LaAgZnAl2 (#44) was studied in PBEsol, where its mean atomic volume equals 20 A^3/atom.
In the lab, Ga2Te5 (I4/m) shows a smallest direct gap of 1.36 eV (film, optical absorption corrected for scattering). Ga2Te5 (#87) was studied in PBE0-1/3, where its computed smallest direct gap equals 2.818 eV.
Within PBEsol, RuAgZn2 (#123) (same cell size and shape as RuCuZn2) is found to have an intrinsic resistivity at 300 K of 5 μΩ-cm.
ZrSnS3Se (C2/m) was studied in PBEsol, where its bulk elastic modulus equals 37 GPa.
Within PBEsol, CaAu2Si2 (#139) (remark: without LO-TO splitting) is found to have a highest phonon wavenumber at q = 0 (without LO–TO splitting) of 447 cm^-1.
Within r2SCAN, Al2SbBi (I-42d) is found to have a softest optical mode frequency at q = 0 (negative if unstable) of 54.60 cm^-1.
MnCo (#51) (at 2 GPa) was studied in HSE06, where its softest optical mode frequency at q = 0 (negative if unstable) equals 163.1 cm^-1.
Within PBEsol, cubic perovskite RbZnF3 (Pm-3m) is found to have a computed band gap E_g of 3.7 eV.
Al4P3As (#25) was studied in GFN1-xTB (tight binding), where its softest optical mode frequency at q = 0 (negative if unstable) equals 80.24 cm^-1.
Au6As2O6SeS (R3) was studied in MACE-MPA-0 (machine-learned potential), where its mean atomic volume equals 21 A^3/atom.
Within WC, GaAl2P2Sb (#119) is found to have a m_h* (harmonic average over directions) of 0.220 m_0.
Within PBEsol, RbScTe2 (#164) (remark: doubtful) is found to have an ε_s of 17.